## PtNiFe (Imm2, no. 44)
r2SCAN results
largest atomic moment: 3.24 μB
magnetisation: 1.26 T
size of the spin polarisation at Fermi level: 44 %
lead of parallel spins over the best other order: 57 meV per magnetic atom

## W15LuO48 (P1, no. 1)
r2SCAN+U results
remark: the magnetic order is undecided
largest atomic moment: 0.73 μB
magnetisation: 0.03 T
size of the spin polarisation at Fermi level: 15 %
lead of parallel spins over the best other order: 0.0 meV per magnetic atom

## MnCu7Bi24O48 (C2, no. 5)
r2SCAN+U results
remark: the magnetic order is undecided
largest atomic moment: 3.20 μB
magnetisation: 0.04 T
lead of parallel spins over the best other order: 0.0 meV per magnetic atom

## Sn2V2Ti7C8 (P-3m1, no. 164)
r2SCAN results
remark: the magnetic order is undecided
largest atomic moment: 0.55 μB
magnetisation: 0.00 T
size of the spin polarisation at Fermi level: 0.00 %
lead of parallel spins over the best other order: -1 meV per magnetic atom

## Sc3Mn18Sn19 (Cm)
r2SCAN results
remark: the magnetic order is undecided
largest atomic moment: 3.86 μB
magnetisation: 0.08 T
size of the spin polarisation at Fermi level: 11 %
lead of parallel spins over the best other order: 0.0 meV per magnetic atom

## VCrTeO6 (P42nm, no. 102)
r2SCAN+U results
largest atomic moment: 2.42 μB
magnetisation: 0.00 T
lead of parallel spins over the best other order: -28 meV per magnetic atom

## ScLaGe (I4/mmm, no. 139)
r2SCAN results
largest atomic moment: 0.26 μB
magnetisation: 0.15 T
size of the spin polarisation at Fermi level: 61 %
lead of parallel spins over the best other order: 8 meV per magnetic atom

## Ti4Fe3Co (R-3m)
r2SCAN results
largest atomic moment: 1.27 μB
magnetisation: 0.13 T
size of the spin polarisation at Fermi level: 57 %

## Zn5NiAs4 (P-42m, no. 111)
r2SCAN results
largest atomic moment: 0.55 μB
magnetisation: 0.00 T
size of the spin polarisation at Fermi level: 0.00 %
lead of parallel spins over the best other order: -20 meV per magnetic atom

## TaNiBiCaO6 (Pc, no. 7)
HSE06 results
largest atomic moment: 1.73 μB
magnetisation: 0.00 T
lead of parallel spins over the best other order: -4 meV per magnetic atom

## Ba5V5O14 (P-3m1)
r2SCAN+U results
remark: the magnetic order is undecided
largest atomic moment: 1.81 μB
magnetisation: 0.23 T
lead of parallel spins over the best other order: 0.0 meV per magnetic atom

## CuNiCa2As2 (P-6m2, no. 187)
HSE06 results
largest atomic moment: 0.14 μB
magnetisation: 0.02 T

## brannerite-type V2CuO6 (C2/m, no. 12)
r2SCAN+U+rVV10 results
largest atomic moment: 0.72 μB
magnetisation: 0.00 T
lead of parallel spins over the best other order: -5 meV per magnetic atom
expt.: V2CuO6 (P-1): ordered moment = 0.72 μB (for Cu, assuming one of two possible magnetic structures, extrapolated to 0 K, by neutron diffraction, on a powder)

## Tl2Pd13 (Fmmm, no. 69)
r2SCAN results
remark: the magnetic order is undecided
largest atomic moment: 0.29 μB
magnetisation: 0.11 T
size of the spin polarisation at Fermi level: 57 %
lead of parallel spins over the best other order: 0.0 meV per magnetic atom

## ErCl2 (P63/mmc, no. 194)
r2SCAN+D4 results
remark: 4f moments left out
largest atomic moment: 0.29 μB
magnetisation: 0.00 T
lead of parallel spins over the best other order: -5 meV per magnetic atom

## Ta2Ir2Sr3KO12 (Pn-3, no. 201)
r2SCAN results
largest atomic moment: 0.23 μB
magnetisation: 0.05 T
size of the spin polarisation at Fermi level: 78 %
lead of parallel spins over the best other order: 9 meV per magnetic atom

## VCoZnO4 (Imma, no. 74)
r2SCAN+U results
largest atomic moment: 2.58 μB
magnetisation: 0.00 T
lead of parallel spins over the best other order: -2 meV per magnetic atom

## HfMnCo4 (F-43m)
r2SCAN results
largest atomic moment: 3.76 μB
magnetisation: 1.44 T
size of the spin polarisation at Fermi level: 62 %
lead of parallel spins over the best other order: 97 meV per magnetic atom

## Sn2InCuCo2Ta2Hf (Amm2, no. 38)
r2SCAN results
largest atomic moment: 1.34 μB
magnetisation: 0.00 T
size of the spin polarisation at Fermi level: 0.00 %
lead of parallel spins over the best other order: -11 meV per magnetic atom

## Ti4FeGe3O16 (Pmmm, no. 47)
r2SCAN+U results
largest atomic moment: 3.57 μB
magnetisation: 0.20 T
size of the spin polarisation at Fermi level: 69 %
lead of parallel spins over the best other order: 15 meV per magnetic atom

## PdRu3V8 (P4/mmm, no. 123)
r2SCAN results
largest atomic moment: 0.87 μB
magnetisation: 0.19 T
size of the spin polarisation at Fermi level: 13 %

## CaIrO3 (Pnma)
r2SCAN results
remark: the magnetic order is undecided
largest atomic moment: 0.43 μB
magnetisation: 0.00 T
lead of parallel spins over the best other order: 0.0 meV per magnetic atom
expt.: CaIrO3 (Cmcm): saturation moment per atom = 0.008 μB (polycrystal, 5 K, SQUID magnetometry)

## InCu6O8 (Fm-3m, no. 225)
r2SCAN results
largest atomic moment: 0.54 μB
magnetisation: 0.05 T
size of the spin polarisation at Fermi level: 5 %
lead of parallel spins over the best other order: -44 meV per magnetic atom

## KCu6O8 (I4/mmm)
r2SCAN results
largest atomic moment: 0.38 μB
magnetisation: 0.00 T
size of the spin polarisation at Fermi level: 0.00 %
lead of parallel spins over the best other order: -9 meV per magnetic atom

## Fe12GeSi8Te3 (P4mm, no. 99)
r2SCAN results
largest atomic moment: 2.20 μB
magnetisation: 0.00 T
size of the spin polarisation at Fermi level: 0.00 %
lead of parallel spins over the best other order: -93 meV per magnetic atom

## ZnNi2Ti3 (Fd-3m, no. 227)
r2SCAN results
remark: the magnetic order is undecided
largest atomic moment: 0.17 μB
magnetisation: 0.12 T
size of the spin polarisation at Fermi level: 57 %
lead of parallel spins over the best other order: 4 meV per magnetic atom

## OsTi2O6 (P42/mnm, no. 136)
r2SCAN results
largest atomic moment: 0.92 μB
magnetisation: 0.00 T
lead of parallel spins over the best other order: -31 meV per magnetic atom

## Mn3(PO4)2 (P21/c)
r2SCAN+U results
largest atomic moment: 4.29 μB
magnetisation: 0.00 T
lead of parallel spins over the best other order: -16 meV per magnetic atom

## TiFe2O5 (Cmc21, no. 36)
r2SCAN+U results
largest atomic moment: 3.89 μB
magnetisation: 0.00 T
lead of parallel spins over the best other order: -159 meV per magnetic atom

## Ta2Sc6C7 (Fm-3m, no. 225)
r2SCAN results
remark: the magnetic order is undecided
largest atomic moment: 0.03 μB
magnetisation: 0.06 T
size of the spin polarisation at Fermi level: 49 %

## Al3CrC3 (P63/mmc, no. 194)
r2SCAN results
largest atomic moment: 2.54 μB
magnetisation: 0.00 T
lead of parallel spins over the best other order: -88 meV per magnetic atom

## K2FeO4 (Pnma)
r2SCAN+U results
remark: the magnetic order is undecided
largest atomic moment: 1.42 μB
magnetisation: 0.00 T
lead of parallel spins over the best other order: -1 meV per magnetic atom